{"compound": "Gd8W7Mo5O48", "space_group": "P1, no. 1", "method": "hybrid DFT (HSE06)", "calculated least direct gap [eV]": 5.73}
{"compound": "FeAl2O4 (iron(II) aluminate)", "space_group": "I41/amd, no. 141", "method": "r2SCAN+U", "calculated least direct gap [eV]": 2.97}
{"compound": "CaMg2H6", "space_group": "P-31m, no. 162", "method": "hybrid DFT (HSE06)", "calculated least direct gap [eV]": 4.60, "density [g/cm³]": 1.47, "energy above competing phases [meV/atom]": 22}
{"compound": "Hf2CoCuSn2", "space_group": "P-4m2", "method": "hybrid DFT (HSE06)", "calculated least direct gap [eV]": 0.38}
{"compound": "AgBe3AlO5", "space_group": "R3m, no. 160", "method": "hybrid DFT (HSE06)", "calculated least direct gap [eV]": 4.23}
{"compound": "CsKI2", "space_group": "P4/mmm, no. 123", "method": "DFT (r2SCAN)", "calculated least direct gap [eV]": 4.32}
{"compound": "CuBSe2", "space_group": "Pna21, no. 33", "method": "hybrid DFT (HSE06)", "calculated least direct gap [eV]": 2.93}
{"compound": "LaSiO", "space_group": "R-3m, no. 166", "method": "DFT (r2SCAN)", "calculated least direct gap [eV]": 0.86, "calculated band gap with spin-orbit coupling [eV]": 0.64}
{"compound": "Tl3InTe4", "space_group": "I-42m", "method": "hybrid DFT (HSE06)", "calculated least direct gap [eV]": 0.84}
{"compound": "PbHf3O8", "space_group": "P2, no. 3", "method": "hybrid DFT (HSE06)", "calculated least direct gap [eV]": 4.13, "density [g/cm³]": 9.59, "energy above competing phases [meV/atom]": 34}
{"compound": "TiSiO4 (titanium orthosilicate)", "space_group": "I41/amd, no. 141", "method": "r2SCAN+U", "calculated least direct gap [eV]": 3.25}
{"compound": "ZnGaAlO4", "space_group": "Imma, no. 74", "method": "hybrid DFT (HSE06)", "calculated least direct gap [eV]": 5.16}
{"compound": "Fe2VAl", "space_group": "Fm-3m, no. 225", "method": "hybrid DFT (HSE06)", "calculated least direct gap [eV]": 1.37}
{"compound": "B4O3N2", "space_group": "Cm", "method": "hybrid DFT (HSE06)", "calculated least direct gap [eV]": 6.03}
{"compound": "Y2O2(O2)", "space_group": "C2/m, no. 12", "method": "hybrid DFT (HSE06)", "calculated least direct gap [eV]": 5.91}
{"compound": "Cu6Al6Si11P20Se4", "space_group": "P1, no. 1", "method": "hybrid DFT (HSE06)", "calculated least direct gap [eV]": 2.06, "calculated band gap with spin-orbit coupling [eV]": 1.96, "density [g/cm³]": 3.30, "energy above competing phases [meV/atom]": 18}
{"compound": "rock-salt yttrium mononitride", "method": "hybrid DFT (HSE06)", "calculated least direct gap [eV]": 1.54, "density [g/cm³]": 5.87, "energy above competing phases [meV/atom]": -306, "experimental value": "smallest direct gap = 1.45 eV (powder, optical absorption edge), density = 5.9 g/cm³ (cubic, theoretical (fully dense) density)"}
{"compound": "2H-molybdenum(IV) sulfide", "space_group": "P63/mmc, no. 194", "method": "hybrid DFT (HSE06)", "calculated least direct gap [eV]": 2.11}
{"compound": "Ag2InGaTe2Se2", "space_group": "C2, no. 5", "method": "hybrid DFT (HSE06)", "calculated least direct gap [eV]": 1.12}
{"compound": "NOF3 (nitrogen oxide trifluoride)", "space_group": "R3m, no. 160", "method": "hybrid DFT (HSE06)", "calculated least direct gap [eV]": 7.47}
{"compound": "Ga4SnO8", "space_group": "C2/m, no. 12", "method": "hybrid DFT (HSE06)", "calculated least direct gap [eV]": 4.09}
{"compound": "Pb2HfGeO6", "space_group": "R3m, no. 160", "method": "hybrid DFT (HSE06)", "calculated least direct gap [eV]": 3.89, "calculated band gap with spin-orbit coupling [eV]": 3.53}
{"compound": "B1 aluminum nitride", "method": "r2SCANh", "calculated least direct gap [eV]": 7.43, "density [g/cm³]": 4.17, "energy above competing phases [meV/atom]": 162, "experimental value": "AlN (F-43m): smallest direct gap = 5.93 eV (film, spectroscopic ellipsometry); AlN (phase not stated): density = 3.26 g/cm³ (298 K, hexagonal)"}
{"compound": "TlErSe2", "space_group": "R-3m, no. 166", "method": "hybrid DFT (HSE06)", "remark": "4f levels left out", "calculated least direct gap [eV]": 2.54, "calculated band gap with spin-orbit coupling [eV]": 1.50}